Simulation summary

At the PET-OMAD-S (machine-learned potential) level, rhombohedral Co₃NiSi₄ (R3) (+1% biaxial strain in the (11-20) plane) shows an average volume per atom of 10.8 Å3/atom.

At the DFT (PBEsol) level, rhombohedral Ta₄MoC₅ (R3̄m) shows a unit cell dimension a of 3.126 Å, a cell parameter along the c axis of 38.19 Å, a crystal density of 13.56 g/cc, a mean nearest-neighbour (NN) spacing of 2.205 Å, a minimum first-shell distance around Ta of 2.202 Å and a longest Ta bond length in the first coordination shell of 2.222 Å.

According to rSCAN, tetragonal AgZn (P4/mmm) (started as Cmmm) has a density of states within about 0.2 eV of the Fermi energy of 0.232 states/eV per atom.

At the DFT (PBEsol) level, monoclinic ScSi₂NbTe₈ (Cm) shows a unit cell dimension a of 15.79 Å, a lattice parameter b of 3.812 Å, a cell parameter along the c axis of 10.71 Å, a crystal density of 6.261 g/cc, a mean nearest-neighbour (NN) spacing of 2.676 Å and a cell angle beta (conventional cell) of 90.22 degrees.

Measurements on unstrained PtS2 (P-3m1) find a volume of 18.26 Å³/atom (diffraction). According to PET-MAD-S 1.6+D3(BJ) (machine-learned potential), trigonal PtS₂ (P3̄m1) (+1.6% uniaxial strain along [1-100]) (remark: doubtful: it relaxed to a cell whose proportions differ from the given one's by over 8%) has an average volume per atom of 18.6 Å3/atom.

When Cs2TiCl6 (Fm-3m) at ambient pressure is measured, the volume is 29.64 Å³/atom (diffraction). At the PET-OMat-S+D3(BJ) (machine-learned potential) level, cubic Cs₂TiCl₆ (Fm3̄m) (at 4.5 GPa) shows an average volume per atom of 24.7 Å3/atom.

According to PET-OMAD-S (machine-learned potential), rhombohedral In₅N₂As₃ (R3m) (+0.8% uniaxial strain along [0001]) has an average volume per atom of 22.8 Å3/atom.

At the DFT (PBEsol) level, orthorhombic Co₂NiPt₂CuAl₆ (Pmm2) (+2.4% uniaxial strain along [001]) shows a longest Co bond length in the first coordination shell of 2.545 Å and an average transverse strain of -0.751 %.

At the SevenNet-l3i5 (machine-learned potential) level, GeSb2Se4 (I-4m2) shows an average volume per atom of 26.7 Å3/atom.

At the PBE+D3(BJ) level, monoclinic HfPtS₄ (P2/m) (+1.5% biaxial strain in the (100) plane) shows a softest optical mode frequency at q = 0 (negative if unstable) of -75.15 1/cm.

According to DFT-LDA, monoclinic TaNbP₂ (C2) (C2 order) (remark: doubtful: it includes the strain energy of another functional's geometry) has a relative energy taking the Pc atomic ordering with 38% unlike-species pairs as zero of -0.167 meV atom⁻¹.

At the rev-vdW-DF2 level, cubic WS₃ (Pm3̄m) (+1.2% biaxial strain in the (111) plane) shows an average volume per atom of 25.6 Å3/atom.

At the GFN1-xTB (tight binding) level, orthorhombic Ga₂Al₂P₃As (Amm2) (-1.2% uniaxial strain along [010]) shows an average volume per atom of 21.9 Å3/atom.

In experiments on Ge (Fd-3m), the volume is 22.63 Å³/atom (298 K, diffraction). According to SevenNet-l3i5 (machine-learned potential), alpha-Ge has an average volume per atom of 23.8 Å3/atom.

At the PBE+D3(BJ) level, trigonal Mo₃ReS₅Se₃ (P3m1) (+1.6% biaxial strain in the (0001) plane) shows a density of states within about 0.4 eV of the Fermi energy of 0.241 states/eV per atom, a spin polarisation in the vicinity of the Fermi level of 15.48 %, a strain energy per atom of 5.764 meV atom⁻¹ and a mean in-plane stress σ∥ (positive = tensile) of 3.106 GPa.

In the lab, HInO2 (Pmn21) shows an optical gap of 3.7 eV (at an unstated temperature, by diffuse reflectance, on a powder). At the HSE06@PBE level, orthorhombic HInO₂ (Pmn2₁) shows a computed Eg (direct) of 3.787 eV.

At the rSCAN level, trigonal PbHgS₂ (P3m1) shows an E_form of -0.34 eV/atom.

According to DFT (PBE), hexagonal MoReTe₄ (P6̄m2) (at 3 GPa) has a maximum local spin moment of 0.556 Bohr magnetons.

According to DFT (PBE), tetragonal Pd₈PI (P4̄) has a softest optical mode frequency at q = 0 (negative if unstable) of 53.37 1/cm.

At the DFT (PBEsol) level, 4H-SiC (+1% biaxial strain in the (10-10) plane) shows a strain energy per atom of 3.436 meV atom⁻¹ and a mean in-plane stress σ∥ (positive = tensile) of 5.311 GPa.

According to DFT-LDA, monoclinic Co₂Ni₂SiGe₃ (Pm) has a density of states within about 0.2 eV of the Fermi energy of 0.362 states/eV per atom.

At the DFT-LDA level, monoclinic ZrSi₅Ge₅C (Cm) shows a computed band-gap energy of 0.00 eV.

In experiments on HfN (Fm-3m), the plasma energy is 8.01 eV (film, 295 K, Drude-Lorentz fit to published optical spectra). According to TPSS, rocksalt HfN has a density of states within about 0.2 eV of the Fermi energy of 0.306 states/eV per atom, an average electron speed at the Fermi level of 10.85 10⁵ m/s, a ħω_p (directional average) of 9.221 eV and an orientation-averaged ρλ product of 6.589 10⁻¹⁶ Ω m².

According to HSE06 hybrid DFT, orthorhombic K₂Au₂I₃Br₃ (Fmm2) (on the lattice of K2Au2I3Cl3) has a computed band-gap energy of 0.66 eV.

At the DFT (PBE) level, Pb2SiN2Cl2 (C2/m) shows a softest optical mode frequency at q = 0 (negative if unstable) of -193.0 1/cm, an average high-frequency dielectric constant of 5.201 and a directionally averaged long-wavelength refractive index of 2.280.

According to r2SCAN meta-GGA, alpha-Mg₃Sb₂ (remark: without LO-TO splitting) has a highest Γ-point phonon frequency of 251 1/cm.

According to DFT (PBEsol), a sheet of NiO has a net magnetization of 0.54 Bohr magnetons per atom.

According to GFN1-xTB (tight binding), cubic In₄AsN₃ (P4̄3m) has an average volume per atom of 19.4 Å3/atom.

According to WC, orthorhombic Co₇Ni (Pmm2) (+0.75% biaxial strain in the (001) plane) has a net magnetization of 1.49 Bohr magnetons per atom.

According to DFT (PBE), orthorhombic YSnGe (Cmcm) has a crystal density of 6.491 g/cc, a mean nearest-neighbour (NN) spacing of 3.002 Å, a unit cell dimension a of 4.434 Å, a lattice parameter b of 10.36 Å, a cell parameter along the c axis of 6.241 Å and a mean bond length between the Sn site and its 10 nearest neighbours of 3.142 Å.

According to r2SCAN+rVV10, trigonal HfTiVN₃ (P3̄m1) (P-3m1 order with 33% unlike pairs) has a density of states within about 0.4 eV of the Fermi energy of 0.523 states/eV per atom.

Experimentally, ZrSiO4 (phase not stated) has an electronic permittivity of 3.8 (refractive index squared). Experimentally, ZrSiO4 (zircon, I41/amd) has a refractive index of 1.926 (at 589 nm, natural mineral). At the r2SCAN meta-GGA level, monoclinic ZrSiO₄ (P2₁/c) shows a softest optical mode frequency at q = 0 (negative if unstable) of -97.46 1/cm, an average high-frequency dielectric constant of 4.329 and a directionally averaged long-wavelength refractive index of 2.081.